Simulation summary

[HSE06] CaLa2Ga3 (P4/mmm, #123), -2.4% uniaxial deformation along [001]: density of states within about 0.2 eV of the Fermi level = 0.506 states/eV per atom
[HSE06] Al3Ga2PAs4 (Imm2, #44), pressurized to 0.5 GPa: lowest optical phonon at the zone centre (negative if imaginary) = 70.74 cm⁻¹
[r2SCAN] ordered Sn0.5Ge0.5 (R-3m, #166), +2% biaxial (0001) strain at constant perpendicular cell length: mean distance to the nearest neighbour = 2.660 Å, shortest distance from Sn to its first shell of neighbours = 2.670 Å, longest distance from Sn to its first shell of neighbours = 2.784 Å
[rVV10] GeSbTe3 (R3m, #160), -0.8% uniaxial deformation along [1-100]: density of states within about 0.2 eV of the Fermi level = 0.618 states/eV per atom, energy relative to the unstrained cell = 0.180 meV/atom, uniaxial stress, positive in tension = -0.261 GPa
[LDA] Mg2Sc2Ni (I4/mmm, #139): density of states within about 0.2 eV of the Fermi level = 0.560 states/eV per atom
[PBEsol] Pb4CGe3 (Amm2, #38) (remark: doubtful): density of states within about 0.2 eV of the Fermi level = 0.351 states/eV per atom
[DD-r²SCANH] BaBiAsO6 (P312, #149): calculated band gap = 4.28 eV
[r²SCAN+D3(BJ)] ordered Cs0.25K0.75H (I4/mmm, #139), under biaxial strain of +2.4% in the (001) plane: static dielectric constant = 12.9
[SevenNet-l3i5 (machine-learned potential)] NbCr2C2 (R-3m, #166), +0.75% uniaxial deformation along [1-100]: energy relative to the unstrained cell = 0.384 meV/atom, uniaxial stress, positive in tension = 1.556 GPa
[PBEsol] wurtzite InAs (P63mc, #186), under biaxial strain of -3% in the (0001) plane: volume = 27.1 Å³ per atom; vs experimental value: unstrained InAs (F-43m): volume = 27.79 Å³/atom (diffraction)
[vdW-DF3-opt1] H5NBr2 (Imm2, #44): formation energy = -0.59 eV per atom
[PBEsol] Sr2ZrTiO6 (C2/m): calculated smallest direct gap = 2.678 eV
[PET-OMAD-S (machine-learned potential)] InGa5BP7 (R3m): formation energy = -0.24 eV per atom
[AM05] RbFeO6Cl (P312, #149): lowest optical phonon at the zone centre (negative if imaginary) = -51.70 cm⁻¹
[rVV10] TlVF6 (R-3m, #166): volume = 15.3 Å³ per atom
[TASK] CsKCd2As2 (P-3m1): hole mass (harmonic mean over directions) = 0.112 m_e
[MS-PBEl] ordered Si0.5Sn0.25Ge0.25 (Cc, #9), -2% uniaxial deformation along [001]: calculated band gap = 0.58 eV
[Stillinger-Weber (force field)] Cd2Hg2SeS2Te (Pm), +1% uniaxial strain along [010] (remark: without LO-TO splitting): highest zone-center phonon = 354 cm⁻¹
[rVV10] Hf2S2SeTe (P3m1, #156): lowest optical phonon at the zone centre (negative if imaginary) = 20.89 cm⁻¹
[TPSS] AlNbO4 (Pnc2, #30) (remark: doubtful: it includes the strain energy of another functional's geometry): formation energy = -2.85 eV per atom
[HSE06] Pt3Cd (Cmmm, #65): density of states within about 0.2 eV of the Fermi level = 0.627 states/eV per atom, mean Fermi velocity = 5.645 10⁵ m/s
[HSEsol] ordered Zr0.25Ti0.75N (I4/mmm, #139): density of states within about 0.2 eV of the Fermi level = 0.333 states/eV per atom
[vdW-DF2] CdHgTe2 (R3m) (remark: without LO-TO splitting): highest zone-center phonon = 129 cm⁻¹
[PBEsol+D3(BJ)] ordered In0.25Ga0.75As (Pmm2, #25) (remark: doubtful: it includes the strain energy of another functional's geometry): formation energy = -0.22 eV per atom